- Sc5Rh2Al4 (space group Pbam), (100) surface: r²SCAN surface energy σ 1.60 J/m2
- MnSn2O6(110) slab (space group P4_2/mnm, #136): r²SCAN+U+rVV10 EA (semi-local DFT) 6.47 eV, ionization energy (IE) calculated with a semilocal XC functional 7.85 eV
- NaGdO2 (space group I4_1/amd, #141): r²SCAN+U, at the ground state's structure estimated EC − E_5d(Ce³⁺) -0.08 eV
- pavonite (AgBi3S5), (10-1) slab: r²SCAN surface energy σ 0.40 J/m2
- Rh2In (space group Pnma, #62): r²SCAN cell volume per atom 15.6 Å³ per atom
- Ga2TeSe2 (space group I4_1md, #109): r²SCAN G 19 GPa, Young modulus 45 GPa
- DyCr6Ge6 (space group Amm2): r²SCAN (remark: 4f moments left out) maximum on-site magnetic moment 2.82 μB, magnetization 0.00 T, Fermi-level spin polarization magnitude 0.00 %, energetic preference for ferromagnetism over the lowest-lying alternative ordering -244 meV per magnetic atom
- MgZr2S4 (space group Cmmm, #65): r²SCAN G 60 GPa, Young modulus 150 GPa
- NbMoSi4 (space group P2, #3): r²SCAN bulk modulus B0 201 GPa
- rock-salt ZnO (space group Fm-3m), interstitial F: the study of a defect (r²SCAN, against HSE06's band edges) defect formation energy at mid-gap under the most favorable growth conditions 2.90 eV, interstitial E_f at EF = Eg/2 (elemental chemical potential) 0.00 eV
- Ni3O(OH)4 (space group P-3m1, #164): r²SCAN+U+rVV10 ρ 4.57 g/cm³, formation energy ΔEcp relative to the most competing phases 17 meV per atom
- NaGe2N3 (space group Cmc2_1, #36): an optimally tuned hybrid (PBE-based, with a spin-orbit correction) excess of the minimum direct energy gap over Eg as predicted by the optimally tuned hybrid 0.12 eV
- In3Se4(0001) slab (space group R-3m, #166): r²SCAN adsorption energy of intact H2O (r²SCAN) -0.12 eV
- Ba2NbN3 (space group C2/c, #15): r²SCAN+rVV10 cell volume per atom 19.9 Å³ per atom
- MgRu2Sb (space group Fm-3m): r²SCAN+rVV10 net magnetization 0.00 μB per atom
- AlB2-type ZrB2: GGA-PBEsol cell volume per atom 10.1 Å³ per atom; vs expt.: volume = 10.18 Å³/atom (diffraction)
- B1 CaPo: the study of doping limits (r²SCAN+rVV10, against HSE06's band edges) n-type doping limit below the CBM -0.90 eV, p-type doping limit above the VBM -0.66 eV
- LaNi2Ga5 (space group Immm, #71): r²SCAN E_form -0.57 eV/atom
- MgPd5Bi (space group P4/mmm), (001) surface: RPBE hydrogen adsorption energy calculated with the RPBE functional -0.49 eV, sulfur adsorption energy calculated with the RPBE functional -1.784 eV, RPBE adsorption energy difference E_ads(H) − E_ads(S) 1.30 eV
- monoclinic HfO2 (space group P21/c): r²SCAN0 E_form -3.88 eV/atom; vs expt.: formation enthalpy = -1144.7 kJ/mol, or -3.9547 eV/atom (monoclinic, 298 K)
- TeSO4(130) slab (space group Cc, #9): r²SCAN surface energy σ 0.44 J/m2
- Pr2HoSi2(001) slab (space group P4/mbm, #127): r²SCAN surface energy σ 1.28 J/m2
- tetragonal Na3PS4 (space group P-421c): r²SCAN cell volume per atom 21.3 Å³ per atom; vs expt.: volume = 21.44 Å³/atom (300 K, diffraction)
- cubic AlSb: r²SCAN net magnetization 0.00 μB per atom